Q: What does r2SCAN give for Cd2Ti3O8 (space group C2/m)?
A: The density is 5.28 g/cm3, the formation energy with respect to competing phases is 12 meV per atom and the cohesive energy E_c is 5.69 eV per atom.

Q: What does r2SCAN+rVV10 give for rhombohedral SrB2S4 (space group R-3)?
A: The elongation of the crystal's equilibrium form is 1, the flatness of the Wulff construction is 1.99, the dominant facet family's share of the equilibrium crystal shape (ECS) area is 63 %, the mean surface energy of the equilibrium morphology is 0.382 J/m², the energy of formation for a particle 5 nanometres in size is -1.011 eV per atom and the equilibrium crystal shape (ECS) sphericity Ψ is 0.83.

Q: What does HSE06 give for fergusonite thulium niobate (remark: 4f levels left out)?
A: The calculated E_g^dir is 5.39 eV.

Q: What does r2SCAN+rVV10 give for monoclinic AgAl3As2Te2 (space group C2)?
A: The density is 4.70 g/cm3, the formation energy with respect to competing phases is 81 meV per atom and the cohesive energy E_c is 3.61 eV per atom.

Task: estimate the r2SCAN+rVV10 result for the (101) surface of BaZnBiAs (space group I4/mmm) (remark: perhaps lowered by a distortion).
Answer: γ_surf 0.6 J/m²

Task: estimate the PBEsol result for V3B2 (space group P4/mbm).
Answer: E_form -0.8 eV per atom
As measured, it has a formation enthalpy of -303.76 kJ/mol (298 K).

Q: What does r2SCAN+rVV10 give for the (001) surface of Pb3Sn (space group P-4m2)?
A: The work function Φ is 4.0 eV.

Task: estimate the r2SCAN+rVV10 result for orthorhombic Zr2Zn3Al (space group Pmm2).
Answer: density 6.58 g/cm3, formation energy with respect to competing phases 15 meV per atom, cohesive energy E_c 3.89 eV per atom and DOS(E_F) 0.46 per eV per atom

Q: What does RPBE give for the (10-11) surface of Pd3Ag5 (space group R-3m)?
A: The O adsorption energy (RPBE) is 1.72 eV.

Task: estimate the r2SCAN result for a cubic CuPd5Se8(111) slab (space group F-43m) (another cut).
Answer: γ_surf 0.5 J/m²

Task: estimate the r2SCAN result for Tb2Co2In (space group Cmmm) (remark: 4f moments left out).
Answer: net magnetization 0.0 μB/atom

Q: What does r2SCAN, with the LDA for the positron give for hexagonal Hf2GaC (space group P6_3/mmc) (remark: may be too short)?
A: The defect-free positron lifetime τ_bulk is 134 ps.

Task: estimate the r2SCAN result for a tetragonal EuInN(111) slab (space group P4/nmm).
Answer: γ_surf 0.6 J/m²

Q: What does optB88-vdW give for orthorhombic gadolinium tritelluride (space group Cmcm)?
A: The E_form is -1.0 eV per atom.
Experiment gives it a formation enthalpy of -385.9 kJ/mol (298 K, EMF of concentration cells against a GdTe electrode).

Task: estimate the r2SCAN result for cubic HfNb2Mo (space group F-43m).
Answer: calculated VBM–CBM gap 0.0 eV

Q: What does r2SCAN give for the (001) surface of Ba2PbGeO5 (space group P21)?
A: The γ_surf is 0.4 J/m².

Task: estimate the r2SCAN result for a monoclinic FeSiB(11-1) slab (space group C2/m).
Answer: work function Φ 4.9 eV

Q: What does RPBE give for a rhombohedral MgAg6Zn6(21-31) slab (space group R-3) (remark: on (21−31), next to Mg and Zn)?
A: The final-state energy E_FS for O2 dissociation (adjacent fragments, RPBE) is -5.04 eV.

Q: What does r2SCAN give for hexagonal CeGa2 (space group P6/mmm)?
A: The net magnetization is 0.4 μB/atom.
Experiment gives it a saturation moment per atom of 0.4667 μB.

Q: What does HSE06 give for tetragonal BaGaN (space group P4/nmm)?
A: The net magnetization is 0.0 μB/atom.

Q: What does HSE06+D3 give for rhombohedral ordered CdSe0.2S0.8 (space group R3m)?
A: The E_form is -0.7 eV per atom.

Task: estimate the RPBE result for a hexagonal Mg2IrAl(0001) slab (space group P6_3/mmc).
Answer: C adsorption energy (RPBE) 3.244 eV, ΔE_ads(CH3) at the RPBE level 1.06 eV and RPBE adsorption energy of C relative to that of CH3 2.18 eV

Q: What does r2SCAN give for Zn12Ti23SiO60 (space group Cm) (no spin)?
A: The E_form is -2.8 eV per atom.

Q: What does r2SCAN+rVV10 give for K3Nb6SBr17 (space group C2/c)?
A: The density is 4.63 g/cm3, the formation energy with respect to competing phases is 2 meV per atom and the cohesive energy E_c is 3.98 eV per atom.